{"compound": "ScGe2SbTe5", "space_group": "P3m1", "system": "-1.6% biaxial strain in the (0001) plane", "method": "rVV10", "out-of-plane strain normal to (0001) [%]": 1.314}
{"compound": "hafnium(IV) silicate", "space_group": "Fmmm", "method": "PBEsol", "m_e* [m_0]": 0.78}
{"compound": "ordered Ga0.5InAl0.5O3", "space_group": "R3", "method": "LDA", "remark": "doubtful: it includes the strain energy of another functional's geometry", "formation energy from the elements [eV per atom]": -2.4}
{"compound": "LaGe2NbO6", "space_group": "Amm2", "method": "PBE", "remark": "doubtful", "hole conductivity effective mass (directional harmonic mean) [m_0]": 4.888}
{"compound": "PdCrOSe", "space_group": "Pm", "system": "ε_[001] = +0.8%, uniaxial", "method": "LDA", "cell length a [Å]": 5.113, "lattice constant b [Å]": 3.028, "c-axis length [Å]": 7.190, "density ρ [g cm⁻³]": 7.785, "average nearest-neighbor distance [Å]": 2.066, "minimum distance from Pd to its nearest neighbors [Å]": 2.047}
{"compound": "Bi2RuAlO6", "space_group": "C2/m", "method": "LDA", "average DOS within approximately ±0.2 eV of the Fermi level [states/eV per atom]": 0.421}
{"compound": "1T-tantalum(IV) selenide", "system": "+1% equibiaxial strain in (0001)", "method": "rev-vdW-DF2", "out-of-plane strain normal to (0001) [%]": -0.618}
{"compound": "hcp cobalt metal", "method": "EAM (force field)", "remark": "without LO-TO splitting", "highest-frequency Γ mode without LO–TO splitting [cm^-1]": 360}
{"compound": "Si2GeO6", "space_group": "C2", "method": "HSE06", "calculated bandgap energy [eV]": 6.7}
{"compound": "NiFeMn2", "space_group": "P4/mmm", "system": "+1.5% equibiaxial strain in (100)", "method": "MEAM (force field)", "mean atomic volume [Å3/atom]": 12}
{"compound": "wurtzite MnTe", "space_group": "P63mc", "system": "at 3 GPa", "method": "r2SCAN", "total magnetic moment per atom [μ_B/atom]": 2.5}
{"compound": "scandium orthotantalate", "space_group": "Cmmm", "system": "-1% equibiaxial strain in (100)", "method": "HSE06", "calculated E_g (direct) [eV]": 4.113}
{"compound": "wurtzite gallium mononitride", "space_group": "P6_3mc", "method": "PET-MAD-S 1.6+D3(BJ) (machine-learned potential)", "mean atomic volume [Å3/atom]": 11, "measured": "volume = 11.52 Å³/atom (diffraction)"}
{"compound": "Al3Ga2In2As7", "space_group": "I-4m2", "method": "PET-OMAD-S (machine-learned potential)", "lowest zone-center optical phonon frequency (negative if imaginary) [cm^-1]": 39.24}
{"compound": "ordered Sn0.5Ge0.25Si0.25O2", "space_group": "Pmmm", "method": "MACE-MPA-0 (machine-learned potential)", "remark": "without LO-TO splitting", "highest-frequency Γ mode without LO–TO splitting [cm^-1]": 855}
{"compound": "thortveitite-type indium digermanate", "system": "+1.2% equibiaxial strain in (010)", "method": "PET-MAD-S 1.6 (machine-learned potential)", "mean atomic volume [Å3/atom]": 13, "measured": "unstrained In2Ge2O7 (C2/m): volume = 12.54 Å³/atom (diffraction)"}